With AM05, we obtain for CaHg (Cmcm) a density of electronic states g(E) within roughly 0.2 eV on either side of the Fermi level of 0.835 states/eV per atom and an average Fermi velocity of 4.086 10⁵ m/s.
Calculations on cubic perovskite SrSiO3 with r2SCAN yield an E_form of -3.0 eV/atom. When SrSiO3 (C2/c) is measured, the formation enthalpy is -1633 kJ/mol, or -3.386 eV/atom (298 K, Kubaschewski's thermochemical tables).
Calculations on Sr2NH (P-3m1, no. 164) with HISS+SOC yield a minimum optical phonon frequency ω_min at the Γ point (imaginary modes negative) of 113.8 cm-1.
Calculations on BaPdO3 (P63mc, no. 186) (uniaxial strain ∥ [11-20]: +2.4%) with r2SCAN+D3(BJ)-ATM+SOC yield a strain energy of 2.822 meV per atom and a tension-positive uniaxial stress of 2.464 GPa.
With HSE06, we obtain for KLiF2 (C2/m, no. 12) an E_form of -2.8 eV/atom.
With HSE06, we obtain for K2MoOBr5 (I4mm, no. 107) (remark: without LO-TO splitting) a highest phonon wavenumber at q = 0 (without LO–TO splitting) of 1019 cm-1.
Calculations on ZrSn3S7Se (R3m) with PBEsol (remark: without LO-TO splitting) yield a highest phonon wavenumber at q = 0 (without LO–TO splitting) of 322 cm-1.
With PET-MAD-S 1.6 (machine-learned potential), we obtain for Ca2GeS3 (P-3m1, no. 164) a bulk modulus B of 61 GPa.
Calculations on rock-salt AlP with PET-OMat-S (machine-learned potential) yield a volume of 16 A^3/atom.
Calculations on CuCrO2 (Cmcm) (+3% uniaxial strain along [100]) with HSE06 yield a theoretical electronic band gap of 3.2 eV. When unstrained CuCrO2 (R-3m) is measured, the band gap is 3.2 eV.
With PET-MAD-S 1.6 (machine-learned potential), we obtain for Si7C (Pmm2, no. 25) (uniaxial strain ∥ [100]: -1.6%) a strain energy of 1.989 meV per atom and a tension-positive uniaxial stress of -2.371 GPa.
With PET-OMAD-S+D3(BJ) (machine-learned potential), we obtain for Cu2GaAlTe4 (I-42m) a volume of 26 A^3/atom.
Calculations on RbCa2Cl5 (Immm, no. 71) (pressure: 3 GPa) with r2SCAN+D3(BJ) (remark: without LO-TO splitting) yield a highest phonon wavenumber at q = 0 (without LO–TO splitting) of 302 cm-1.
With LAK, we obtain for LiZrPtGa (F-43m, no. 216) (biaxial ε_∥ = +3%, (001) plane) a strain energy of 16.29 meV per atom and an avg. in-plane stress (+ = tension) of 5.037 GPa.
With PBEsol+D3(BJ), we obtain for CsAgBr2 (R-3m, no. 166) a theoretical electronic band gap of 2.1 eV.
With r2SCAN+D3(BJ), we obtain for double perovskite MgLa2GeO6 an E_form of -3.2 eV/atom.